## TaAl (No. 221)
PET-OMat-S (machine-learned potential) results
energy of formation: 0.08 eV per atom
measured: TaAl (phase not stated): formation enthalpy -19.2 kcal/mol, or -0.416 eV/atom (298 K)

## palladium (No. 225), -1% biaxial strain in the (001) plane
DFT-r2SCAN results
resistivity from phonons at 300 K (in the basal plane): 9.757 μΩ cm
resistivity from phonons at 300 K (along c): 9.561 μΩ cm
electron-phonon coupling constant λ: 0.408
electrons' mean free path at 300 K: 7.605 nm
measured: unstrained Pd (Fm-3m): resistivity 11 μΩ cm (bulk), resistivity 10.8 μΩ cm (bulk value)

## Cu3Au-type Pt3In
DFT-PBEsol results
volume: 15.9 Å³ per atom
measured: volume 15.86 Å³/atom (diffraction)

## BaAlGeH (P3m1), +2% biaxial strain in the (0001) plane
DFT-r2SCAN results
volume: 22.1 Å³ per atom
measured: unstrained BaAlGeH (P3m1): volume 21.32 Å³/atom (300 K, diffraction)

## PbSb2O6-type strontium metaantimonate (No. 162)
DFT-PBEsol results
volume: 14.6 Å³ per atom
measured: volume 14.35 Å³/atom (294 K, diffraction)

## Ti2CuAl (No. 123)
DFT-PBE results
volume: 15.3 Å³ per atom

## CdCl2 (R-3m), +0.8% uniaxial strain along [11-20]
PBE+D3(BJ) results
lowest optical phonon at the zone centre (negative if imaginary): 125.8 cm⁻¹
mean lattice thermal conductivity at 300 K: 2.238 W/(m K)
lattice thermal conductivity across the c axis at 300 K: 2.925 W/(m K)
lattice thermal conductivity along the c axis at 300 K: 0.863 W/(m K)
mean lattice thermal conductivity at 300 K with a single isotope of each element: 2.252 W/(m K)

## rock-salt strontium sulphide
DFT-PBEsol results
energy of formation: -2.19 eV per atom
measured: formation enthalpy -108.1 kcal/mol (NaCl type)

## white tin (elemental tin), +2% biaxial strain in the (001) plane, other dimensions held
DFT-r2SCAN results
density of states within about 0.2 eV of the Fermi level: 0.468 states/eV per atom
mean Fermi velocity: 13.04 10⁵ m/s
Drude plasma energy (mean over directions): 8.920 eV
Drude plasma energy (in the basal plane): 9.212 eV
Drude plasma energy (along c): 8.305 eV
resistivity times mean free path, ρλ (mean over directions): 8.746 10⁻¹⁶ Ω m²

## rock-salt calcium sulphide (No. 225), -2% uniaxial strain along [001]
DFT-PBEsol results
Poisson's ratio (Hill average): 0.228
longitudinal speed of sound in a polycrystal: 6.728 km/s
transverse speed of sound in a polycrystal: 3.992 km/s
elastic Debye temperature: 469.7 K

## ZrGeC2 (P3m1)
AM05 results
theoretical band gap: 1.11 eV

## CoAgAl2 (Fm-3m)
DFT-r2SCAN results
remark: without LO-TO splitting
top optical phonon: 292 cm⁻¹

## Hg4TeS3 (P-43m)
DFT-PBEsol results
transverse speed of sound in a polycrystal: 1.339 km/s
elastic Debye temperature: 148.8 K

## 2H-tin(IV) sulfide (No. 164), -0.5% biaxial strain in the (0001) plane
PBE+D3(BJ) results
bulk modulus: 37 GPa
measured: unstrained SnS2 (P-3m1): bulk modulus 27.9 GPa

## NiCuRu (No. 156)
DFT-PBEsol results
resistivity times mean free path, ρλ (mean over directions): 6.260 10⁻¹⁶ Ω m²
resistivity times mean free path, ρλ (in the basal plane): 5.385 10⁻¹⁶ Ω m²
resistivity times mean free path, ρλ (along c): 9.271 10⁻¹⁶ Ω m²
Poisson's ratio (Hill average): 0.307
longitudinal speed of sound in a polycrystal: 6.000 km/s
transverse speed of sound in a polycrystal: 3.167 km/s

## HfMoC (No. 156)
DFT-r2SCAN results
density of states within about 0.2 eV of the Fermi level: 0.487 states/eV per atom
mean Fermi velocity: 2.142 10⁵ m/s
Drude plasma energy (mean over directions): 1.819 eV
Drude plasma energy (in the basal plane): 1.909 eV
Drude plasma energy (along c): 1.623 eV
resistivity times mean free path, ρλ (mean over directions): 31.95 10⁻¹⁶ Ω m²